Computed values

We ran N12-SX on KSnH (#40) and found that its calculated band-gap energy is 1.0 eV.

We ran MACE-MPA-0 (machine-learned potential) on Y₆Cr₂InN₃ (#12) (remark: not the ground state) and found that its enthalpy of formation is -0.6 eV/atom.

We ran SevenNet-0 (machine-learned potential) on HfRhIrSn (#216) (remark: doubtful: the cell is unstable against strain in DFT) and found that its elastic stiffness c11 is 159.3 GPa, its elastic stiffness c12 is 192.2 GPa and its elastic stiffness c44 is 34.24 GPa.

When PtPbSeTe (Pmn21) is calculated with r²SCAN+rVV10, the lowest optical-branch frequency at the BZ center (negative for an imaginary mode) is 34.36 cm⁻¹.

When PtPb₃SeTe₃ (#160) is calculated with TASK, the density of states within about 0.2 eV of the Fermi energy is 0.388 states/eV per atom.

We ran EAM (force field) on Ti2WNi (Fm-3m) (+1.5% uniaxial strain along [001]) and found that its lowest optical-branch frequency at the BZ center (negative for an imaginary mode) is 173.4 cm⁻¹.

We ran r2SCAN meta-GGA on K2CaSnS4 (P2/m) and found that its harmonic mean of the directional hole effective masses is 0.672 m0.

We ran HSE06 hybrid DFT on ZnTe (F-43m) (+1% uniaxial strain along [111]) and found that its calculated band-gap energy is 2.2 eV. In the lab, unstrained ZnTe (F-43m) shows a band gap of 2.2 eV (approximate).

When Ta4Nb5 (P-3m1) is calculated with rSCAN, the density of states within about 0.2 eV of the Fermi energy is 1.359 states/eV per atom.

We ran PET-MAD-S 1.6 (machine-learned potential) on Cu₂AlGaO₄ (#187) (periodic 2/2 multilayer) and found that its arithmetic mean of the Voigt and Reuss shear moduli is 79.90 GPa, its Hill Young's modulus E_H is 208.0 GPa, its Poisson's ratio (Hill) is 0.302, its longitudinal acoustic velocity (polycrystalline average) is 7.003 km/s, its transverse sound velocity v_t of the polycrystalline aggregate is 3.732 km/s and its Debye temperature from elastic constants is 568.5 K.

When TiAgAl₅ (#123) is calculated with HSE06 hybrid DFT, the density of states within about 0.2 eV of the Fermi energy is 0.315 states/eV per atom.

When Sc₃AsS₂ (#164) is calculated with PET-OMat-S (machine-learned potential), the elastic stiffness c44 is 71.72 GPa, the Poisson's ratio (Hill) is 0.262, the longitudinal acoustic velocity (polycrystalline average) is 6.376 km/s, the transverse sound velocity v_t of the polycrystalline aggregate is 3.622 km/s and the Debye temperature from elastic constants is 451.4 K.

We ran mBEEF on Y₂IrSi (#38) (remark: doubtful: it includes the strain energy of another functional's geometry) and found that its enthalpy of formation is -0.9 eV/atom.

When Ba₄Zn₂BiAsSb₂ (#6) is calculated with r2SCAN meta-GGA, the mean first-shell distance at the Zn site is 2.995 Å.

We ran PET-OMat-S (machine-learned potential) on tantalum phosphide (TaP) (#189) and found that its enthalpy of formation is -0.3 eV/atom.

When SrLaN₄ (#5) is calculated with DFT (PBEsol), the ρ(300 K) is 19 μΩ·cm.

We ran DFT (PBEsol) on VFePtPd (#119) (remark: doubtful) and found that its elastic stiffness c12 is 207.0 GPa, its elastic stiffness c13 is 166.8 GPa, its elastic stiffness c33 is 304.8 GPa, its elastic stiffness c44 is 141.7 GPa, its largest single-site spin moment (m_max) is 2.486 Bohr magnetons and its Poisson's ratio (Hill) is 0.308.

We ran r2SCAN meta-GGA on ZnMnF₆ (#148) (same cell size and shape as ZnIrF₆) and found that its lowest optical-branch frequency at the BZ center (negative for an imaginary mode) is 108.0 cm⁻¹.

When RuPtO₄ (#65) (ε_biax = +2.4% in the (001) plane) is calculated with MS1, the volume per atom is 11 Å^3/atom.

When Cu₂SiS₃ (#36) is calculated with B3LYP, the calculated band-gap energy is 2.7 eV. Measurements on Cu2SiS3 (Cc) find a band gap of 2.56 eV (powder).

We ran MS-B86bl on CdRhNiIn (#216) and found that its density of states within about 0.2 eV of the Fermi energy is 0.616 states/eV per atom and its mean magnitude of the group velocity on the Fermi surface is 4.419 10⁵ m/s.

When Pb2HfZrO6 (P1) is calculated with DFT (PBEsol), the volume per atom is 14 Å^3/atom.

When Cd4MgTe5 (I-4m2) is calculated with PET-OMAD-S (machine-learned potential), the volume per atom is 34 Å^3/atom.

We ran HISS on CoPdNi₄ (#65) (under biaxial strain of +2.25% in the (001) plane, other dimensions fixed) (remark: doubtful: it relaxed to a cell whose proportions differ from the given one's by over 8%) and found that its calculated band-gap energy is 0.0 eV.